Ca4Zn2Al (space group R-3m) by LDA -> calculated band gap 0.00 eV
Co3Ni (space group P4/mmm) by HSE12 -> calculated band gap 0.00 eV
ordered Cs0.5Rb0.5AgCdSe2 (space group P-4m2), 2 + 2 superlattice by LDA -> calculated band gap 0.51 eV
Pb3SnO (space group Pm-3m) by LDA -> calculated band gap 0.00 eV
NbPtGe (space group Pnma) by optB88-vdW -> calculated band gap 0.00 eV [expt.: band gap = 0 eV (metallic, no gap)]
Fe3Ge (space group Pm-3n) by HSE -> calculated band gap 0.00 eV
BaSr2TeSe2 (space group Cc) by mBJ -> calculated band gap 2.72 eV
ZrNbMo2SiGe (space group Pm), 1 + 1 superlattice by HSE -> calculated band gap 0.00 eV
Y2NiRh (space group Pmma), 1 + 1 superlattice by LDA -> calculated band gap 0.00 eV
Pb2CdSnSe4 (space group P2/m) by HSE -> calculated band gap 0.00 eV
MnRhCoAl (space group F-43m) by LDA -> calculated band gap 0.00 eV
InGaAs2 (space group P3m1), 1 + 1 superlattice by HSE -> calculated band gap 0.39 eV [expt.: Ga0.5In0.5As (alloy, F-43m): band gap = 0.81 eV]
Ba2CPNIBr (space group Cm), 1 + 1 superlattice by GW (G0W0 from HSE06) -> calculated band gap 4.48 eV
ordered Al0.5In0.5B2 (space group Pmmm), 1 + 1 superlattice by LDA -> calculated band gap 0.00 eV
ZnSnTe2 (space group P-3m1), 3 + 3 superlattice by HSE -> calculated band gap 0.00 eV
SnTeSe (space group P-3m1), 4 + 4 superlattice by LDA -> calculated band gap 0.00 eV